{"compound": "HfBaN₂", "space_group": "R3m", "method": "GLLB-SC", "calculated Eg [eV]": 3.55, "measured": "HfBaN2 (P4/nmm): band gap 2.17 eV (polycrystal, optical absorption edge)"}